Experimentally, unstrained WO3 (P21/c) has a smallest direct gap of 3.5 eV (direct optical gap, photoelectrochemical). Within PBE0@PBE, cubic WO3 (under uniaxial strain of -0.8% in the [001] direction) is found to have a calculated smallest direct gap of 3.833 eV.
TiSi (Cmmm, orthorhombic) (Amm2 symmetry before relaxation) was studied in SCAN, where its density of states within about 0.2 eV of the Fermi level equals 0.495 states/eV per atom.
Within RPBE, α-Sn (Fd-3m) is found to have a density of states within about 0.2 eV of the Fermi level of 0.087 states/eV per atom.
WPt (P4/mmm) was studied in r²SCAN, where its lowest optical phonon at the zone centre (negative if imaginary) equals 104.9 cm⁻¹.
PdNi5Ge2Si (Amm2, orthorhombic) (under an applied pressure of 3 GPa) was studied in GGA-PBEsol, where its volume equals 11.8 Å³/atom.
GaSc5N6 (Amm2) (-1% biaxial strain in the (001) plane) was studied in r²SCAN, where its lattice constant a equals 4.452 Å, its lattice constant b equals 3.606 Å, its lattice constant c equals 19.38 Å, its density equals 4.041 g/cm³, its mean distance to the nearest neighbour equals 2.094 Å and its shortest distance from Sc to its first shell of neighbours equals 2.067 Å.
Within GGA-PBE, SrKBr3 (P4/mbm, tetragonal) (remark: doubtful) is found to have a hole mass (harmonic mean over directions) of 1.446 m_e.
Within PET-MAD-S 1.6+D3(BJ) (machine-learned potential), AgLiF4 (P21/c, monoclinic) (under uniaxial strain of +4.5% in the [100] direction) is found to have a volume of 12.8 Å³/atom.
Au6Cs4S5 (P31m, trigonal) was studied in GGA-PBEsol, where its lowest optical phonon at the zone centre (negative if imaginary) equals 22.05 cm⁻¹, its mean electronic relative permittivity equals 4.601, its long-wavelength refractive index (mean over directions) equals 2.145 and its birefringence (extraordinary less ordinary index) equals -0.281.
Measurements on unstrained SiC (3-layer polytype, F-43m) find a highest zone-centre phonon of 795 cm⁻¹ (Raman). 2H-SiC (P63mc, hexagonal) ((0001) in-plane biaxial strain of +1.5%, no out-of-plane cell relaxation) was studied in GFN1-xTB (tight binding) (remark: without LO-TO splitting), where its top optical phonon equals 694 cm-1.
Fe3SO6 (R3, rhombohedral) (under an applied pressure of 10 GPa) was studied in r²SCAN, where its volume equals 10.5 Å³/atom.
Within GGA-PBE, ZnMgO2 (Cm, monoclinic) (under uniaxial strain of -2.4% in the [010] direction) (remark: doubtful) is found to have a hole mass (harmonic mean over directions) of 0.836 m_e.
In experiments on C (diamond, Fd-3m), the smallest direct gap is 7.0 eV (approximate, optical spectrum threshold). Within MS2, 4H diamond (C) (P63/mmc) is found to have a calculated smallest direct gap of 6.331 eV.
Within revPBE, TiHfPbCaO6 (P-42c, tetragonal) (remark: doubtful: it includes the strain energy of another functional's geometry) is found to have an energy relative to the I-4 order of 9.200 meV/atom.
When BN (hexagonal layered, P63/mmc) is measured, the smallest direct gap is 6.36 eV (film, 300 K, photocurrent excitation spectroscopy). wurtzite BN (biaxial ε∥ = +2%, (10-10) plane) was studied in HSE, where its calculated smallest direct gap equals 9.570 eV.
Experimentally, OsSi (P213) has a band gap of 0.34 eV (cubic FeSi type, 300 K). Within HSE06@PBE, B20 OsSi is found to have a calculated band gap of 1.03 eV.